{"compound": "Zn4CdTe5", "space_group": "I-4m2", "system": "uniaxial strain ∥ [001]: +1%, transverse dimensions constant", "method": "bond-order (force field)", "ΔE vs. the undeformed cell [meV/atom]": 0.635, "uniaxial tensile stress (negative in compression) [GPa]": 0.705}
{"compound": "Al2BiYO6", "space_group": "I-42m", "method": "MACE-MPA-0+D3(BJ) (machine-learned potential)", "V/N [A^3/atom]": 10.6}
{"compound": "B3 ZnO", "system": "applied [001]–[110] shear of +5.4%", "expt.": "unstrained ZnO (zinc blende, F-43m): band gap = 3.27 eV", "method": "GW (G0W0 from PBE)", "calculated Eg [eV]": 1.72}
{"compound": "LaCuOS", "space_group": "P4/nmm", "expt.": "band gap = 3.1 eV (ZrCuSiAs type)", "method": "hybrid DFT (HSE06)", "calculated Eg^dir [eV]": 2.932}
{"compound": "Ca2ScTaO6", "space_group": "P4/mmm", "method": "DFT (LDA)", "remark": "without LO-TO splitting", "ω_max(Γ) [cm-1]": 851}
{"compound": "PbTa2S6", "space_group": "C2/m", "method": "PBE+D3(BJ)", "V/N [A^3/atom]": 19.8}
{"compound": "Al3In2BN6", "space_group": "Cm", "method": "DFT (r2SCAN)", "conduction-band effective mass [mₑ]": 0.27}
{"compound": "AlGa3P4", "space_group": "Cm", "system": "(001)-plane biaxial strain: -1.5%", "method": "MS2", "conduction-band effective mass [mₑ]": 0.36}
{"compound": "Sn2GeSiO8", "space_group": "P2/m", "method": "MACE-MPA-0 (machine-learned potential)", "remark": "without LO-TO splitting", "ω_max(Γ) [cm-1]": 797}
{"compound": "SnCSi2O8", "space_group": "C2", "system": "-1.5% biaxial strain in the (010) plane", "method": "PBE+D3(BJ)", "orientationally averaged effective hole mass (harmonic average) [mₑ]": 3.148}
{"compound": "CuBiSeO", "space_group": "P4/nmm", "system": "P = 10 GPa", "method": "DFT (r2SCAN)", "calculated Eg^dir [eV]": 1.097}
{"compound": "rhombohedral BaTiO3", "space_group": "R3m", "expt.": "volume = 12.84 Å³/atom (diffraction)", "method": "DFT (PBE)", "V/N [A^3/atom]": 13.5}
{"compound": "Sb3N5", "space_group": "Cmcm", "system": "uniaxial [001] strain of -1.2%", "method": "DFT (PBEsol)", "conduction-band effective mass [mₑ]": 0.11}
{"compound": "NbZrO4", "space_group": "P-4m2", "system": "under biaxial strain of +1.5% in the (001) plane, other dimensions fixed", "method": "revTPSS", "remark": "doubtful: the average over energy may be far from the value at the Fermi level itself, and can even change the other way", "N(E) within ~0.2 eV of EF [states/eV per atom]": 0.635}
{"compound": "MoGe2", "space_group": "Pnma", "system": "+3% uniaxial strain along [001], other dimensions held", "method": "DFT (r2SCAN)", "nearest-neighbor distance averaged over all atoms [Å]": 2.623, "shortest Ge–neighbor distance in the first coordination shell [Å]": 2.559, "d_max from Ge to its first coordination shell [Å]": 3.118}
{"compound": "Zn2Ti", "space_group": "I4/mmm", "method": "DFT (PBE)", "remark": "doubtful: it includes the strain energy of another functional's geometry", "enthalpy of formation [eV atom⁻¹]": -0.16}